{"compound": "Ca2NiCuSn4", "space_group": "Amm2", "method": "DFT-HSE06", "DOS near EF (about ±0.2 eV) [states/eV per atom]": 0.306}
{"compound": "Zn5S2SeTe2", "space_group": "I-4m2", "method": "DFT-HSE06", "unit-cell edge length a [angstrom]": 4.094, "lattice parameter c [angstrom]": 28.64, "theoretical density [g/cm^3]": 5.017, "average distance from each atom to its closest neighbor [angstrom]": 2.473, "shortest interatomic distance [angstrom]": 2.401}
{"compound": "Na2LaSbTe3S", "space_group": "Pm", "method": "DFT-r2SCAN", "heat of formation [eV/atom]": -1.18}
{"compound": "LaYAg2", "space_group": "Fm-3m", "system": "(110) surface plane, film 10.4 angstroms in thickness", "method": "r2SCAN+SOC", "WF [eV]": 3.01}
{"compound": "Rb5CoTeO2", "space_group": "P4/mmm", "method": "DFT-PBEsol", "remark": "doubtful", "calculated widest band gap in the vicinity of the Fermi level [eV]": 0.490}
{"compound": "Ti3In", "space_group": "Pm-3n", "system": "Cd(In) defect, 1/8 substitution", "method": "DFT-HSE06", "substitution energy E_sub [eV]": 0.68}
{"compound": "Ba3In5", "space_group": "P63/mmc", "system": "Zn substituting for In (3-fold site), 1 in 20", "method": "DFT-PBEsol", "substitution energy E_sub [eV]": 0.61}
{"compound": "NaAgF2", "space_group": "C2/m", "system": "(100) surface plane, film 8.2 angstroms in thickness", "method": "DFT-HSE06", "calculated energy band gap [eV]": 3.69}
{"compound": "In2AlN2As", "space_group": "Imm2", "system": "V(Al)× defect, 30-atom supercell, referenced to the pure elements", "method": "SevenNet-l3i5 (machine-learned potential)", "remark": "doubtful", "formation energy [eV]": 3.38}
{"compound": "CdZn3S3Te", "space_group": "Cm", "system": "neutral Te interstitial, 32-atom cell, from the pure elements", "method": "MS0", "remark": "doubtful: it includes the strain energy of another functional's geometry", "formation energy [eV]": 2.24}
{"compound": "Ni6AuIn4Bi", "space_group": "P-6m2", "system": "Sn(In) defect (site 2 of 3), 1/12 substitution", "method": "r2SCAN+SOC", "DOS near EF (about ±0.4 eV) [states/eV per atom]": 0.517}
{"compound": "Ta4Pt4SiGe3", "space_group": "Cm", "method": "DFT-r2SCAN", "polycrystalline transverse sound velocity [km s⁻¹]": 2.289, "θD from elastic constants [K]": 303.1}
{"compound": "NbReS4", "space_group": "P-1", "system": "free-standing 2D crystal, 2 ML", "method": "r2SCAN+D3(BJ)", "WF [eV]": 5.89}
{"compound": "Ti3MoC3", "space_group": "Cmcm", "system": "(001) surface plane, film 6.4 angstroms in thickness", "method": "DFT (LDA)", "remark": "doubtful: it includes the strain energy of another functional's geometry", "surface formation energy [J/m²]": 2.22}
{"compound": "Zr4GeP2", "space_group": "P2_1/m", "system": "V(P)× defect, 28-atom supercell, referenced to the pure elements", "method": "DFT-r2SCAN", "formation energy [eV]": 3.85}
{"compound": "TiTa2W4", "space_group": "C2/m", "method": "EAM (force field)", "mean atomic volume [Å³/atom]": 16.6}
{"compound": "GaAlP2", "space_group": "C2/m", "system": "(100) surface plane, film 19.3 angstroms in thickness", "method": "DFT-r2SCAN", "surface formation energy [J/m²]": 0.48}
{"compound": "Zr2InAl", "space_group": "I4/mmm", "method": "PET-OMat-S (machine-learned potential)", "polycrystalline shear modulus in the Voigt-Reuss-Hill approximation [GPa]": 46.05, "E_VRH [GPa]": 119.1, "elastic modulus C11 [GPa]": 127.6, "elastic modulus C12 [GPa]": 76.37, "elastic modulus C13 [GPa]": 79.28, "elastic modulus C33 [GPa]": 139.9}
{"compound": "Y3Sc7", "space_group": "C2/m", "system": "(110) surface, 9.0 Å film", "method": "SG4", "remark": "doubtful: it includes the strain energy of another functional's geometry", "surface formation energy [J/m²]": 1.28}
{"compound": "Ni2CuSn4", "space_group": "R-3m", "method": "DFT-r2SCAN", "heat of formation [eV/atom]": -0.12}
{"compound": "La4B2N5", "space_group": "C2/m", "system": "V(B)× defect, 33-atom supercell, referenced to the pure elements", "method": "optB88-vdW", "remark": "doubtful: it includes the strain energy of another functional's geometry", "formation energy [eV]": 3.37}
{"compound": "ZrNiSi2", "space_group": "Cmcm", "system": "Cu(Ni) defect, 1/8 substitution", "method": "DFT-HSE06", "substitution energy E_sub [eV]": 1.70}
{"compound": "Ag6ZnSn2", "space_group": "Immm", "method": "DFT-r2SCAN", "DOS near EF (about ±0.2 eV) [states/eV per atom]": 0.310}
{"compound": "Sc3CuZn3Si2", "space_group": "P-62m", "method": "DFT-r2SCAN", "mean atomic volume [Å³/atom]": 16.2}
{"compound": "Fe3Co5", "space_group": "R-3m", "system": "B(i)× defect, 32-site supercell", "method": "DFT-PBEsol", "DOS near EF (about ±0.4 eV) [states/eV per atom]": 0.954, "spin polarization around the Fermi energy [%]": -60.89, "total magnetic moment per cell [μ_B]": 63.48, "maximum atom-resolved spin moment [μ_B]": 2.700}
{"compound": "La6Ge2AsTe3", "space_group": "P-1", "method": "DFT-r2SCAN", "unit-cell edge length a [angstrom]": 4.489, "unit-cell parameter b [angstrom]": 9.100, "lattice parameter c [angstrom]": 10.15}
{"compound": "SiS2", "system": "Ga(Si) defect in a sheet, dopant: Ga, 6.25%", "method": "DFT-HSE06", "remark": "doubtful", "total magnetic moment per cell [μ_B]": 1}
{"compound": "Mg3Cd3Se4Te2", "space_group": "P3m1", "system": "As substituting for Te (next to 4 Cd), 1 in 8", "method": "TASK", "remark": "doubtful: the moment doesn't fit the electron count, so bands are partly filled on this k-mesh", "total magnetic moment per cell [μ_B]": 0.834, "maximum atom-resolved spin moment [μ_B]": 0.143}
{"compound": "AlB2-type HfB2", "system": "Mo(Hf) defect, 1/8 substitution", "method": "DFT-r2SCAN", "substitution energy E_sub [eV]": 2.39}
{"compound": "ScAuAg", "system": "(100) film, about 9 Å thick, with Zn for the outermost Ag", "method": "DFT-HSE06", "calculated energy band gap [eV]": 0.00}
{"compound": "MgCd2HgTe4", "space_group": "Pm", "system": "neutral Mg interstitial, 32-atom cell", "method": "DFT-HSE06", "calculated widest band gap in the vicinity of the Fermi level [eV]": 1.079, "calculated energy gap between occupied and unoccupied states [eV]": 1.079}
{"compound": "alpha-CaF2", "method": "SevenNet-l3i5 (machine-learned potential)", "mean atomic volume [Å³/atom]": 14.0, "observed": "volume = 13.58 Å³/atom (diffraction)"}